Sb2GaP2As in P3m1 / WC (remark: without LO-TO splitting) / maximum zone-center phonon frequency (no LO-TO splitting) 370 1/cm
Hf2PtNiGe2 in P-4m2 / SevenNet-l3i5+D3(BJ) (machine-learned potential) (remark: without LO-TO splitting) / maximum zone-center phonon frequency (no LO-TO splitting) 245 1/cm
Y2GeSiO7 in #8 / MACE-MPA-0 (machine-learned potential) (remark: without LO-TO splitting) / maximum zone-center phonon frequency (no LO-TO splitting) 957 1/cm
GaAl2P3 in P3m1, -1.6% biaxial strain in the (0001) plane / LDA (remark: without LO-TO splitting) / maximum zone-center phonon frequency (no LO-TO splitting) 457 1/cm
ordered Mg0.5Zn0.5O in #8, external pressure of 3 GPa / MACE-MPA-0 (machine-learned potential) (remark: without LO-TO splitting) / maximum zone-center phonon frequency (no LO-TO splitting) 531 1/cm
BeCd4Zn3O8 in #6 / MACE-MPA-0+D3(BJ) (machine-learned potential) (remark: without LO-TO splitting) / maximum zone-center phonon frequency (no LO-TO splitting) 744 1/cm
L12 Fe3Pt in Pm-3m, +2% biaxial strain in the (001) plane / EAM (force field) (remark: without LO-TO splitting) / maximum zone-center phonon frequency (no LO-TO splitting) 279 1/cm
TaSn in #194 / PET-OMAD-S (machine-learned potential) (remark: without LO-TO splitting) / maximum zone-center phonon frequency (no LO-TO splitting) 197 1/cm
zinc-blende SiC / PBE (remark: without LO-TO splitting) / maximum zone-center phonon frequency (no LO-TO splitting) 798 1/cm; vs experiment: highest zone-centre phonon = 797.5 cm⁻¹ (3C (zinc blende), 292 K, FTIR reflectance)
ScPb2AsS6 in #225 / PET-OMAD-S (machine-learned potential) (remark: without LO-TO splitting) / maximum zone-center phonon frequency (no LO-TO splitting) 389 1/cm
Mg2CdZnS4 in I-42m, -2.4% biaxial strain in the (001) plane / PBE (remark: without LO-TO splitting) / maximum zone-center phonon frequency (no LO-TO splitting) 347 1/cm
GeSi3 in Imm2, +1% biaxial strain in the (010) plane / SevenNet-0 (machine-learned potential) (remark: without LO-TO splitting) / maximum zone-center phonon frequency (no LO-TO splitting) 389 1/cm; vs experiment: Si0.75Ge0.25 (diamond-type random alloy, Fd-3m): highest zone-centre phonon = 502 cm⁻¹ (film, 300 K, Raman scattering)
ThGa2 in #191, +1.5% (0001) biaxial strain / PET-OMat-S (machine-learned potential) (remark: without LO-TO splitting) / maximum zone-center phonon frequency (no LO-TO splitting) 237 1/cm
Pb2SSe in P4/mmm / LDA (remark: without LO-TO splitting) / maximum zone-center phonon frequency (no LO-TO splitting) 101 1/cm
4H-GeC in P63mc / LDA (remark: without LO-TO splitting) / maximum zone-center phonon frequency (no LO-TO splitting) 794 1/cm
rock-salt LiCl in Fm-3m / PBEsol (remark: without LO-TO splitting) / maximum zone-center phonon frequency (no LO-TO splitting) 207 1/cm; vs experiment: LiCl (Fm-3m): highest zone-centre phonon = 201 cm⁻¹ (film, far-infrared transmission)